{"formula": "BaSr2CrF8", "sg": "P-1", "case": "(110) surface, 10.6 Å film", "xc": "HISS", "maximum spin magnetic moment on a single atom [Bohr magnetons]": 3.310}
{"formula": "AgZnGaTe₃", "sg": "Cm, #8", "case": "(010) facet, 8.7 Å film", "xc": "PBEsol", "EA [eV]": 3.82}
{"formula": "FeTa2S6", "sg": "C2/m", "xc": "PBEsol+DMFT", "largest long-lived d-shell local moment in the paramagnetic state [Bohr magnetons]": 2.106, "largest unscreened (instantaneous) d-shell local moment [Bohr magnetons]": 2.392}
{"formula": "Pd₂Au₄In₃", "sg": "C2/c, #15", "case": "(001) facet, 7.6 Å film", "xc": "r2SCAN", "average nearest-neighbor distance [Å]": 2.719, "slab thickness between the outermost nuclei [Å]": 7.131, "shortest interatomic distance [Å]": 2.672}
{"formula": "LuCuO₃", "sg": "R-3c, #167", "xc": "BEEF-vdW", "ΔEf [eV atom⁻¹]": -1.93}
{"formula": "gittinsite (CaZrSi₂O₇)", "case": "Ga on the Si site (Ga(Si)), 1 in 6", "xc": "HSE06", "lattice parameter a [Å]": 6.889, "unit-cell parameter b [Å]": 8.785, "c-axis length [Å]": 4.727, "⟨d⟩ from the doped site to its 4 NNs [Å]": 1.831, "lattice volume change on a per-atom basis [%]": 2.500}
{"formula": "Ta₂Si", "sg": "I4/mcm, #140", "case": "In on the Si site (In(Si)), 12.5% In", "xc": "OFR2", "electronic DOS in a window of about ±0.4 eV centered on the Fermi energy [states/eV per atom]": 0.595}
{"formula": "Zr₂PdBi₃", "sg": "P-4m2, #115", "xc": "HSE06", "electronic DOS in a window of about ±0.4 eV centered on the Fermi energy [states/eV per atom]": 0.459}
{"formula": "SnSb₂Te₄", "sg": "R-3m, #166", "case": "Na on the Sn site (Na(Sn)), 1 in 4", "xc": "HSE06", "calculated largest Eg near the Fermi energy [eV]": 0.639, "calculated energy gap between occupied and unoccupied states [eV]": 0.000}
{"formula": "AsP", "sg": "P3m1, #156", "case": "freestanding sheet, 2 layers", "xc": "HSE06+D3(BJ)", "calculated energy band gap [eV]": 1.66, "experimental value": "bulk AsP (alloy, Cmce): band gap 0.23 eV (FTIR absorption)"}
{"formula": "MoBiF₆", "sg": "R-3, #148", "xc": "HISS", "remark": "doubtful", "reciprocal of the direction-averaged inverse hole effective mass [m0]": 2.715}
{"formula": "SrMg₆Zn₄", "sg": "P-6m2, #187", "case": "neutral missing Zn atom (v(Zn)) (8-fold site), 33-atom cell", "xc": "N12", "electronic DOS in a window of about ±0.4 eV centered on the Fermi energy [states/eV per atom]": 0.409}
{"formula": "Hf2Ge", "sg": "I4/mcm", "case": "Cd substituting for Ge, 1 in 8", "xc": "r2SCAN", "ΔE_sub [eV]": 2.80}
{"formula": "gamma-LiFeO2", "sg": "I41/amd", "case": "(001) surface, 8.1 Å film", "xc": "rigid-ion Morse (force field)", "surface formation energy [J/m²]": 2.21}
{"formula": "ordered Sc₀.₇₅Ga₀.₂₅N", "sg": "Pmmm, #47", "case": "Si on the N site (Si(N)) (site 4 of 5), 12.5% Si", "xc": "BLYP", "remark": "doubtful", "total spin magnetic moment of the cell [Bohr magnetons]": 0.109, "maximum spin magnetic moment on a single atom [Bohr magnetons]": 0.056}
{"formula": "Bi₂Te₃", "case": "neutral missing Bi atom (v(Bi)) (5-fold site) in a sheet, 30-atom cell", "xc": "r2SCAN", "total spin magnetic moment of the cell [Bohr magnetons]": 1, "maximum spin magnetic moment on a single atom [Bohr magnetons]": 0.314}
{"formula": "YZr₃", "sg": "P6₃/mmc, #194", "case": "(10-10) facet, 11.4 Å film", "xc": "r2SCAN", "WF [eV]": 3.28}
{"formula": "Sc₄Zn₃Si", "sg": "R-3m, #166", "xc": "r2SCAN", "electronic DOS in a window of about ±0.4 eV centered on the Fermi energy [states/eV per atom]": 0.598}
{"formula": "GdAlO3 perovskite", "sg": "Pnma", "xc": "PBEsol", "lattice parameter a [Å]": 5.311, "unit-cell parameter b [Å]": 7.427, "c-axis length [Å]": 5.228, "experimental value": "a = 5.305, b = 7.449, c = 5.254 Å (295 K, diffraction, on the paper's own axes)"}
{"formula": "SrMgPt₂Zn", "sg": "I-4m2, #119", "xc": "PET-MAD-S 1.6 (machine-learned potential)", "remark": "without LO-TO splitting", "ω_max(Γ) [cm-1]": 287}
{"formula": "Sn₃Ge₅Si₄", "sg": "Cm, #8", "case": "In on the Sn site (In(Sn)) (next to 3 Ge and 1 Sn), 1 in 9", "xc": "r2SCAN", "lattice parameter a [Å]": 15.29, "unit-cell parameter b [Å]": 4.077, "c-axis length [Å]": 9.823, "⟨d⟩ from the doped site to its 4 NNs [Å]": 2.616, "lattice volume change on a per-atom basis [%]": -0.239}
{"formula": "Mo₆MnTe₆", "sg": "C2/m, #12", "xc": "r2SCAN", "remark": "not the ground state", "electronic DOS in a window of about ±0.4 eV centered on the Fermi energy [states/eV per atom]": 0.181, "DOS spin polarization near EF [%]": -16.62, "maximum spin magnetic moment on a single atom [Bohr magnetons]": 4.424}
{"formula": "CaMg₄Pd₂", "sg": "P4₂/mnm, #136", "xc": "optB88-vdW", "electronic DOS in a window of about ±0.4 eV centered on the Fermi energy [states/eV per atom]": 0.413}
{"formula": "MgCrO3", "sg": "R-3", "case": "(10-11) surface, 8.2 Å film", "xc": "HSEsol", "calculated energy band gap [eV]": 1.15}
{"formula": "HfPt₂S₆", "sg": "R-3, #148", "xc": "LDA", "reciprocal of the direction-averaged inverse hole effective mass [m0]": 1.039}
{"formula": "AgAl", "sg": "Pmmn, #59", "case": "(001) facet, 14.2 Å film", "xc": "PBEsol", "remark": "doubtful", "electronic DOS in a window of about ±0.2 eV centered on the Fermi energy [states/eV per atom]": 0.383}
{"formula": "CaFeO₂Cl", "sg": "C2/m, #12", "case": "(100) facet, 4.7 Å film", "xc": "r2SCAN", "remark": "not the ground state", "magnetic moment [μ_B/atom]": 0.80}
{"formula": "CoPd₃Zn₄", "sg": "P4/mmm, #123", "xc": "PBEsol+DMFT", "largest long-lived d-shell local moment in the paramagnetic state [Bohr magnetons]": 0.194, "largest unscreened (instantaneous) d-shell local moment [Bohr magnetons]": 1.311, "m*/m_band": 1.232}
{"formula": "ScTi₅N₆", "sg": "C2/m, #12", "case": "neutral missing N atom (v(N)) (site 2 of 2), 36-atom cell", "xc": "PBEsol", "electronic DOS in a window of about ±0.4 eV centered on the Fermi energy [states/eV per atom]": 0.378}
{"formula": "Ba2AlSiP", "sg": "P21/m", "xc": "MACE-MPA-0 (machine-learned potential)", "GH [GPa]": 13.68, "aggregate Young's modulus Y (VRH) [GPa]": 36.52, "polycrystalline Poisson's ratio ν (Hill average)": 0.335, "longitudinal sound velocity vl (polycrystalline) [km s⁻¹]": 3.873, "transverse sound velocity vt of the polycrystalline aggregate [km s⁻¹]": 1.931, "Debye temperature ΘD from the average sound velocity [K]": 201.8}
{"formula": "Hf₄NbN₅", "sg": "I4/m, #87", "case": "(001) facet, 6.7 Å film", "xc": "r2SCAN", "WF [eV]": 2.18}
{"formula": "Ta", "sg": "Im-3m", "case": "(001) surface, 8.2 Å film", "xc": "HSEsol", "calculated energy band gap [eV]": 0.00, "experimental value": "bulk Ta (Im-3m): band gap 0 eV (a metal, no gap)"}